Simulation summary

Cs3Rb4GdO5 (P1) was studied in DFT (r2SCAN), where its enthalpy of formation equals -1.6 eV atom⁻¹. Within hybrid DFT (HSE06), SrSn3S4 (Cmc21, No. 36) is found to have a calculated band gap of 1.5 eV. In experiments on Ca4PtO6 (R-3c), the volume is 12.87 Å³/atom (296 K, diffraction). Ca4PtO6 (R-3c, No. 167) was studied in DFT (r2SCAN), where its volume per atom equals 13 A^3/atom. MgCoAlO4 (Imma, No. 74) was studied in DFT (r2SCAN), where its net magnetization equals 0.0 μ_B/atom. Within HSE06, with the vacuum from r²SCAN+rVV10, the (110) surface of SbO(AsO4) (C2/c) is found to have a HSE06-calculated ionization energy (IE) of 11.63 eV and an electron affinity χ calculated with HSE06 of 7.54 eV. RbCaSb (P4/nmm, No. 129) was studied in hybrid DFT (HSE06), where its calculated band gap equals 2.2 eV. SrMgOsO6(0001) (P-31c, No. 163) was studied in r²SCAN+rVV10, where its semilocal IP equals 5.16 eV and its semilocal EA equals 3.69 eV. Experimentally, USi2 (phase not stated) has a formation enthalpy of -31.2 kcal/mol, or -0.451 eV/atom (298 K). β-USi2 was studied in DFT (PBE), where its enthalpy of formation equals -0.3 eV atom⁻¹. TlPb2Cl7 (P21/m, No. 11) was studied in hybrid DFT (HSE06), where its calculated band gap equals 3.0 eV. LaNi4Cd (Cmmm, No. 65) was studied in DFT (r2SCAN), where its crystallographic density Dx equals 8.58 g/cm³, its energy relative to competing phases equals 52 meV per atom, its cohesive energy per atom equals 4.13 eV atom⁻¹ and its D(EF) equals 0.76 per eV per atom. Pb2Cu2Ge3O9 (P3) was studied in HSE06+D3, where its volume per atom equals 13 A^3/atom. Within PET-MAD, on a structure that it relaxed and DFT didn't, ThIr2B2(111) (Fddd, No. 70) is found to have a MLIP adsorption energy E_ads of C at the MLIP-relaxed geometry of 1.98 eV. Within the study of a defect (r²SCAN, against HSE06's band edges), interstitial H in Mg2OsH6 (Fm-3m, No. 225) is found to have a defect formation energy (DFE) with EF at the center of the band gap, under defect-favoring growth conditions of 0.92 eV. Within DFT (r2SCAN), RbBr2F (P4/mmm, No. 123) is found to have a self-trapping energy of the hole polaron of 0.62 eV and a separation between the STH level and the top of the valence band of 1.64 eV. Mg5Ni2Si4 (C2/m, No. 12) was studied in DFT (r2SCAN), where its crystallographic density Dx equals 3.24 g/cm³, its energy relative to competing phases equals 112 meV per atom, its cohesive energy per atom equals 3.53 eV atom⁻¹ and its D(EF) equals 0.43 per eV per atom. Within DFT (PBE), Cu3ZnTe4 (P-3m1) is found to have an enthalpy of formation of -0.1 eV atom⁻¹. Ca6GaAsO2 (Fm-3m, No. 225) was studied in DFT (r2SCAN), where its volume per atom equals 21 A^3/atom. Within r²SCAN with spin-orbit coupling, ΔSCF, SrLu2O4 (Fd-3m) (ion: Sb3+) is found to have a Stokes shift ΔS for Sb³⁺ ions of 2.56 eV. Within r²SCAN+rVV10, La3SnB (Pm-3m) is found to have an enthalpy of formation of -0.5 eV atom⁻¹. Within r²SCAN+rVV10, against HSE06's band edges, an In dopant on a Sn site in ThSnBr6 (P-6, No. 174) is found to have a donor level below the CBM of 2.17 eV, an acceptor CTL w.r.t. VBM of 1.35 eV and a depth of the defect's deepest level from the nearer band edge of 1.35 eV. When TaS2 (hexagonal) is measured, the density is 6.86 g/cm³ (298 K). 3R-TaS2 was studied in rev-vdW-DF2, where its crystallographic density Dx equals 7.01 g/cm³ and its D(EF) equals 0.79 per eV per atom. ZrRe (B2) at rhenium richness 0.7 was studied in VASP (PBEsol), where its {100} area fraction equals 98.7 %, its mean work function ⟨φ⟩ equals 3.56 eV and its average surface stress equals 1.32 N/m. Within DFT (r2SCAN), La2AsO2 (Cmce, No. 64) is found to have a crystallographic density Dx of 5.68 g/cm³, an energy relative to competing phases of 18 meV per atom and a cohesive energy per atom of 6.25 eV atom⁻¹. Within DFT (r2SCAN), Ni2Ga (P2/m, No. 10) (remark: the magnetic order is undecided) is found to have a net magnetization of 0.1 μ_B/atom. When V2AlC (P63/mmc) is measured, the density is 4.87 g/cm³ (MAX phase, single crystal, theoretical density from lattice constants). Within r²SCAN+rVV10, V2AlC MAX phase (P63/mmc) is found to have a crystallographic density Dx of 4.97 g/cm³, a cohesive energy per atom of 5.93 eV atom⁻¹ and a D(EF) of 0.58 per eV per atom. Measurements on AgBiI4 (rudorffite, hexagonal setting, R-3m) find a band gap of 1.72 eV (powder, UV-vis diffuse reflectance). Within hybrid DFT (HSE06), AgBiI4 (P2/m, No. 10) is found to have a calculated band gap of 1.9 eV. Within DFT (r2SCAN), NpOSe (P4/nmm, No. 129) is found to have a Wulff-averaged surface energy of 0.59 J/m2, an area fraction of the dominant facet family in the Wulff shape of 64 % and an elongation of the equilibrium crystal habit of 1. Within G0W0 from r²SCAN, TlSbO2 (C2/c) is found to have a one-shot GW band gap of 2.38 eV. Within DFT (r2SCAN), TaNbC2 (P63/mmc) is found to have a net magnetization of 0.0 μ_B/atom. Within RPBE, CaFe2Si2(101) (I4/mmm, No. 139) is found to have a ΔE_N (RPBE) of -0.08 eV. Within our DFT code (r²SCAN), zinc-doped InAs containing 47 mol% GaAs, with a dopant concentration of 10^18.7 cm⁻³, after growth in 10^−1 bar of hydrogen at 900 °C and anion share 0.2 followed by annealing at 400 °C is found to have a log₁₀ of the valence-band hole concentration in cm⁻³ of 18.70, an acceptor level above the valence band maximum of 0.0188 eV, a log10 of the solubility limit in cm⁻³ of 20.29 and a dopant supersaturation of -0.662 eV. Within r²SCAN+rVV10, AlHF2 (P-1, No. 2) is found to have a calculated band gap of 5.6 eV.